Calculations on PtCo2NiSi4 (Pm) with PBE yield a DOS within ~0.2 eV of E_F of 0.304 states/eV per atom.
Calculations on InTe (indium telluride) (R3m) with MACE-MPA-0+D3(BJ) (machine-learned potential) yield a wavenumber of the lowest-lying optical phonon at the Brillouin zone centre (negative if imaginary) of 34.73 cm-1.
Calculations on ordered Ta₀.₅Nb₀.₅N (P3̄m1) (ordered, space group P3̄m1, 25% unlike pairs) with WC yield a DOS within ~0.4 eV of E_F of 0.190 states/eV per atom.
With PBEsol, we obtain for In₂Ga₃Al₃N₈ (indium gallium aluminum nitride) (Pm) (-1.5% (001) biaxial strain, out-of-plane dimension fixed) a strain energy of 7.505 meV atom⁻¹ and an average in-plane stress (σ_xx + σ_yy)/2 (tensile > 0) of -6.681 GPa.
With PBE, we obtain for Ba₂TiSnO₆ (barium titanium tin oxide) (P4/mmm) (+3% [001] uniaxial strain) a cell parameter a of 5.752 Å, a c of 4.243 Å, a crystallographic density D_x of 6.354 g/cm3, an average nearest-neighbour interatomic distance of 2.197 Å, a minimum distance from Ba to its nearest neighbors of 2.876 Å and a first-shell Ba bond distance (max.) of 2.939 Å.
With r²SCAN, we obtain for B1 NbC (at p = 4.5 GPa) an average volume per atom of 11.1 A^3/atom. As measured, NbC (Fm-3m) at ambient pressure has a volume of 11.16 Å³/atom (diffraction).
With PBE, we obtain for NiAs-type FeS (P6₃/mmc) (keeping the FeSe lattice) a net spin moment of 1.48 μB per atom.
With r²SCAN, we obtain for W₅MoN₆ (tungsten molybdenum nitride) (P6̄m2) a calculated E_g of 0.00 eV.
Calculations on CoPd2Ni3 (Amm2) (-3.6% biaxial strain in the (001) plane) with PBE (remark: doubtful) yield a strain energy of 22.42 meV atom⁻¹.
Calculations on Sr₂ZrRuO₆ (strontium zirconium ruthenium oxide) (Pmm2) with MACE-MPA-0 (machine-learned potential) yield an average volume per atom of 13.8 A^3/atom.
Calculations on Ca₃NiReSe₇ (calcium nickel rhenium selenide) (I4mm) with PBEsol yield a crystallographic density D_x of 5.585 g/cm3, an average nearest-neighbour interatomic distance of 2.572 Å, a cell parameter a of 4.124 Å, a c of 32.09 Å and an avg. NN distance at the Ni site (5 neighbors) of 2.346 Å.
With Stillinger-Weber (force field), we obtain for Cd₃HgZn₂Te₆ (cadmium mercury zinc telluride) (P3m1) a Hill-averaged shear modulus G_H of 19.16 GPa, a VRH Young's modulus of 50.55 GPa, an elastic stiffness c11 of 77.96 GPa, an elastic stiffness c12 of 35.62 GPa, an elastic stiffness c13 of 30.37 GPa and an elastic stiffness c33 of 72.06 GPa.